First-principles data

Task: estimate the mBEEF result for rutile SnO2 [P42/mnm] (-3% uniaxial strain along [110]).
Answer: volume per atom 12 Å3/atom
In experiments on unstrained SnO2 (P42/mnm), the volume is 11.92 Å³/atom (diffraction).

Q: What does GGA-PBEsol give for ordered SnS$_{0.5}$Se$_{0.25}$Te$_{0.25}$ [C2/m]?
A: The volume per atom is 26 Å3/atom.

Task: estimate the GGA-PBEsol result for InGaBP$_3$ [P3m1] (+0.5% isotropic strain within the (0001) plane).
Answer: volume per atom 19 Å3/atom

Q: What does GGA-PBEsol give for LuHfGe4 [Pm] (remark: doubtful: it relaxed to a cell whose proportions differ from the given one's by over 8%)?
A: The volume per atom is 18 Å3/atom.

Task: estimate the GGA-PBEsol result for LaSeF [P6$_3$mc].
Answer: volume per atom 24 Å3/atom

Q: What does AM05 give for SrCaAlNbO6 [F-43m]?
A: The volume per atom is 12 Å3/atom.

Task: estimate the AM05 result for CaIrSn [P4/nmm] (external pressure of 1.5 GPa).
Answer: volume per atom 22 Å3/atom

Q: What does r²SCAN give for TaAgInSn [Pmmm]?
A: The volume per atom is 20 Å3/atom.

Task: estimate the SOGGA result for Ba2SrLa3Ca6 [I4mm].
Answer: volume per atom 43 Å3/atom

Task: estimate the GGA-PBEsol result for ZnMoN$_2$ [P6$_3$/mmc] (+0.75% isotropic strain within the (10-10) plane).
Answer: volume per atom 10 Å3/atom

Q: What does r²SCAN give for AuRhO$_2$ [P6$_3$/mmc]?
A: The volume per atom is 13 Å3/atom.

Task: estimate the PET-OMat-S (machine-learned potential) result for ordered Mo$_2$CSi$_{0.5}$Ge$_{0.5}$ [P-6m2].
Answer: volume per atom 13 Å3/atom

Task: estimate the PET-OMAD-S+D3(BJ) (machine-learned potential) result for YGa$_4$N$_5$ [I4/m].
Answer: volume per atom 10 Å3/atom

Q: What does GGA-PBEsol give for ordered Ba$_{0.75}$Ca$_{0.25}$ [P4/mmm]?
A: The volume per atom is 53 Å3/atom.

Q: What does SCAN give for Ta$_4$AlC$_2$As [P-6m2]?
A: The volume per atom is 14 Å3/atom.

Q: What does r²SCAN give for Zn$_2$GeTe$_4$ [I-42m]?
A: The volume per atom is 31 Å3/atom.